Computed values

crystal & space group & system & method & remark & result & experimental value \\
\hline
θ-tantalum nitride(11-20) surface & - & 8.8 Å film & WC & - & work function 4.11 eV & TaN (phase not stated): work function 4.3 eV (film, approximate, gate metal) \\
ordered InTe0.5Se0.5 & Cm, No. 8 & - & PBE+D3 & - & calculated band gap 0.20 eV & - \\
SnGe2 & P3m1, No. 156 & neutral tin monovacancy (site 1 of 2), 24-atom cell, Sn-rich & PET-OMAD-S (machine-learned potential) & - & energy of formation 2.26 eV & - \\
α-Bi2O3 & P21/c & (100) surface, 10.8 Å film & DFT (LDA) & - & CBM depth below vacuum 2.15 eV & - \\
WSSe & - & chromium replacing tungsten in a sheet, 8.33% Cr & LAK & doubtful & CBM depth below vacuum 3.72 eV & - \\
Ta2O5 & Cmmm & neutral O vacancy (site 3 of 3), 28-atom cell & HSE06@PBE & - & calculated max. energy gap near E_F 2.005 eV; calculated E_LUMO − E_HOMO 1.949 eV & undoped Ta2O5 (phase not stated): band gap 3.85 eV (crystalline) \\
HfTi3S4O4 & Cmmm, No. 65 & - & DFT-PBE & - & mean bond length at the S site for 3-fold coordination 2.439 Å & - \\
BaAg2S2 & P-3m1 & - & DFT-PBEsol & - & unit-cell edge length a 4.313 Å; unit-cell parameter c 7.151 Å; crystal density 6.014 g/cm3; mean nearest-neighbour distance 2.714 Å; minimum distance between any two atoms 2.615 Å & a = 4.386, c = 7.194 Å (X-ray diffraction) \\
WMo2VSO7 & Cm, No. 8 & - & rVV10 & doubtful & density of states within about 0.4 eV of the Fermi energy 0.201 states/eV per atom & - \\
wurtzite gallium antimonide & - & - & SevenNet-0 (machine-learned potential) & - & atomic volume 30.0 Å³/atom & - \\
Mg3Br5Cl & - & 2D sheet & DFT-HSE06 & - & CBM depth below vacuum 2.00 eV & - \\
ordered Si0.5Ge0.5 & P1, No. 1 & neutral germanium-on-silicon antisite defect (site 1 of 5), 30-atom cell, Si-rich & DFT-PBEsol & - & energy of formation -0.02 eV & - \\